Within r2SCAN+U, tetragonal magnesium manganese(III) oxide is found to have an energy above competing phases of -5 meV/atom.
Within PBE, Gd-211 [P4/mbm, No. 127] is found to have a net moment of 0.0 μB per atom.
Ni4P7 [R3, No. 146] was studied in r2SCAN, where its net moment equals 0.0 μB per atom.
Within r2SCAN, NbO5As [P4/n, No. 85] is found to have a volume of 13 Å³ per atom.
Within r2SCAN0, layered perovskite MgRb2F4 is found to have an energy of formation of -3.4 eV per atom.
chloryl fluoride [P212121, No. 19] was studied in diffusion Monte Carlo on cohesion (with LDA's fixed nodes, against r2SCAN+rVV10), where its correction by diffusion Monte Carlo to the cohesive energy equals -0.34 eV per atom.
Within r2SCAN, TiBH [R-3m, No. 166] is found to have a shear modulus of 158 GPa and a Young's modulus of 377 GPa.
europium monotelluride [P63/mmc, No. 194] was studied in PBE, where its volume equals 35 Å³ per atom. Measurements on EuTe (Fm-3m) find a volume of 35.68 Å³/atom (diffraction).
Within r2SCAN, CuCsF4 [P4/nmm, No. 129] is found to have an energy of formation of -2.2 eV per atom.
Within r2SCAN, Zr2Rh2In [P4/mbm] is found to have an energy of formation of -0.8 eV per atom.
Within r2SCAN+rVV10, CdBaTe2 [Pnma, No. 62] (NSP calculation) is found to have an energy of formation of -1.3 eV per atom.
Within HSE06, MgTl6O4 [R3, No. 146] is found to have a calculated least direct gap of 1.48 eV.
Fe2MgAs2 [P-4m2, No. 115] was studied in r2SCAN, where its volume equals 20 Å³ per atom.
Within HSE06, ErBi2O4I [P4/mmm] (remark: 4f levels left out) is found to have a calculated least direct gap of 2.83 eV.
Within HSE06, Lu7P3S6 [P-31m, No. 162] is found to have a calculated band gap of 1.0 eV.
Within r2SCAN, NbBa2N3 [C2/c, No. 15] is found to have a density of 5.62 g/cm³ and a cohesive energy of 5.40 eV/atom.
Within r2SCAN+rVV10, AuK3Cl2 [I4/mmm, No. 139] is found to have a calculated band gap of 3.3 eV.
Within PBE, lithium trifluoroberyllate [Ibam, No. 72] is found to have a volume of 13 Å³ per atom.
Within HSE06, lithium silicofluoride [P-31m, No. 162] is found to have a net moment of 0.0 μB per atom.
Within r2SCAN+U, Ni4MgSr3Na8F24 [P1, No. 1] is found to have an energy of formation of -3.1 eV per atom.
Within G0W0 with spin-orbit coupling, caesium silver bismuth bromide [Fm-3m, No. 225] is found to have a calculated band gap of 2.3 eV. As measured, it has an optical gap of 1.87 eV (an indirect gap, at room temperature, from the optical absorption onset).
T′-phase lanthanum copper oxide was studied in r2SCAN, where its volume equals 14 Å³ per atom. As measured, La2CuO4 (Cmce) has a volume of 13.63 Å³/atom (diffraction).
KCu3S2 [P-3m1] (no spin) was studied in PBE, where its energy of formation equals -0.5 eV per atom.
WVSe2Cl2 [P3m1, No. 156] was studied in r2SCAN+rVV10, where its calculated least direct gap equals 1.45 eV.
Cr2PbS4 [P2/m, No. 10] was studied in r2SCAN+rVV10, where its density equals 5.00 g/cm³ and its cohesive energy equals 4.17 eV/atom. Experimentally, Cr2PbS4 (hexagonal) has a density of 4.756 g/cm³ (calculated from measured lattice parameters, X-ray density).
Within r2SCAN, Ir6Mn4P [I4/mmm, No. 139] is found to have a volume of 14 Å³ per atom.
spinel MnLu2Se4 was studied in r2SCAN, where its volume equals 26 Å³ per atom.
Within r2SCAN, LuPdSn [F-43m] is found to have a net moment of 0.0 μB per atom.
AlFeTc2 [Fm-3m, No. 225] was studied in PBE, where its net moment equals 0.0 μB per atom.
VCdO3 [Pnma, No. 62] was studied in PBE, where its net moment equals 0.2 μB per atom. When it is measured, the net moment is 0.2 μB/atom (roughly, at 2 K, by SQUID magnetometry, on a polycrystal).
Within r2SCAN, ZrSc2O2S2 [P63/mmc, No. 194] is found to have an energy of formation of -2.9 eV per atom.
Within r2SCAN, tantalum(III) nitride [I4/mcm, No. 140] is found to have a volume of 14 Å³ per atom. As measured, TaN (P6/mmm) has a volume of 11.28 Å³/atom (diffraction).